Calculated properties

formula  space group  system  functional  remark  result  experimental value
SbNbSe4  Cmmm  -  SevenNet-0 (machine-learned potential)  -  cell volume per atom 28 Å³/atom  -
intermetallic Ni3Fe  R-3m  -  MACE-MPA-0 (machine-learned potential)  -  relative energy vs. the Pmmn polymorph 67.14 meV/atom  -
ZrPtNi2Si4 (zirconium platinum nickel silicide)  Pm  +3% shear deformation between [010] and [001]  optB88-vdW  -  electronic DOS in a window of about ±0.2 eV centered on the Fermi energy 0.393 states/eV per atom  -
TaSbO5  I4mm  -  r²SCAN  -  ΔHf -2.0 eV/atom  -
WAsI  P-6m2  pressure: 3 GPa  PBE+D3(BJ)  -  cell volume per atom 20 Å³/atom  -
LaYSc2O6 (lanthanum yttrium scandium oxide)  P-3m1  -  MS2  doubtful: it includes the strain energy of another functional's geometry  ΔHf -3.6 eV/atom  -
ZrGeSi2O8  Pm  -  GGA-PBEsol  -  ΔHf -2.6 eV/atom  -
ZnInSiN3  Cc  biaxial ε∥ = +1.2%, (001) plane  GGA-PBE  -  calculated electronic band gap 1.6 eV  -
GeBiSbTe4  -  sheet, +1% biaxial strain in its plane  GGA-PBE  -  E_strain 1.346 meV/atom; mean normal membrane stress (tension positive) 0.992 N/m  -
intermetallic MnFe3Ni12  P4/mmm  -  MEAM (force field)  -  GH 88.08 GPa; Hill-averaged Young's modulus 227.7 GPa; C11 271.8 GPa; C12 137.8 GPa; C13 138.1 GPa; C33 273.8 GPa  -
PbCu2NP  P4/mmm  -  r²SCAN  -  electronic DOS in a window of about ±0.2 eV centered on the Fermi energy 0.622 states/eV per atom  -
PbMg2SeTe2  Imm2  +1% uniaxial strain along [010]  GGA-PBEsol  -  E_strain 0.194 meV/atom; uniaxial stress (tension positive) 0.177 GPa  -
VCo3N (vanadium cobalt nitride)  Pm-3m  biaxial ε∥ = +0.5%, (001) plane  GGA-PBEsol  -  magnetic moment 0.9 Bohr magnetons per atom  -
GeSi2  Imm2  -  GGA-PBEsol  -  cell volume per atom 21 Å³/atom  -
Pt6GaBi  P4/mmm  -  r²SCAN  -  unit-cell parameter a 4.040 Å; c-axis lattice parameter 8.004 Å; density ρ 18.42 g/cm^3; average distance from each atom to its closest neighbor 2.769 Å  -
Ge2TiSbTe5  P3m1  uniaxial strain ε = -1% along [11-20]  rev-vdW-DF2  doubtful  electronic DOS in a window of about ±0.2 eV centered on the Fermi energy 0.390 states/eV per atom; DOS spin polarization near EF 73.43 %  -
WO3  P4/nmm  +3% shear strain between [001] and [110]  GLLB-SC  doubtful  harmonic mean of the directional hole effective masses 1.723 m_e  -
PtTaAs2Cl2  Pm  -  PBE+D3(BJ)  -  density ρ 7.984 g/cm^3; average distance from each atom to its closest neighbor 2.491 Å; unit-cell parameter a 5.885 Å; lattice parameter b 3.111 Å; c-axis lattice parameter 7.216 Å; lattice parameter β (conventional cell) 110.0 degrees  -
Nb6CN2  P312  -  vdW-DF-cx  -  calculated electronic band gap 0.0 eV  -
intermetallic MgW  Cmmm  biaxial ε∥ = +1.5%, (001) plane  SCAN  -  cell volume per atom 17 Å³/atom  unstrained MgW (P2/c): volume 32.58 Å³/atom (diffraction)
SbB2P3  Cmcm  -  PET-OMat-S (machine-learned potential)  -  cell volume per atom 20 Å³/atom  -
paraelectric LiNbO3  R-3c  -  PBE0@PBE  -  calculated electronic band gap 5.2 eV  LiNbO3 (R3c): optical gap 3.72 eV (single crystal, undoped)
Ag4OS  P-43m  -  PBE+U  -  me* 0.37 m_e  -
tin nitride (Sn3N4)  I-43d  -  HSE06@PBE  -  calculated lowest direct bandgap 0.644 eV  Sn3N4 (γ, spinel, Fd-3m): band gap 1.6 eV (direct, approximate)